Formula	Symmetry	experiment	Functional	Result
K2ZrS3	Cmc2_1, orthorhombic	-	GGA-PBE	theoretical density 2.47 g/cm3; formation energy with respect to competing phases -120 meV atom⁻¹; cohesive energy Ec 4.36 eV per atom
Al2SnTe4	P4/n, tetragonal	-	r²SCAN+rVV10	theoretical VBM–CBM gap 1.16 eV
KBiO2	P2/c, monoclinic	KBiO2 (C2/c): volume = 18.92 Å³/atom (diffraction)	r²SCAN	volume 18.7 A^3/atom
LuInTe2	P6_3/mmc, hexagonal	-	r²SCAN+rVV10	net magnetization 0.00 μ_B/atom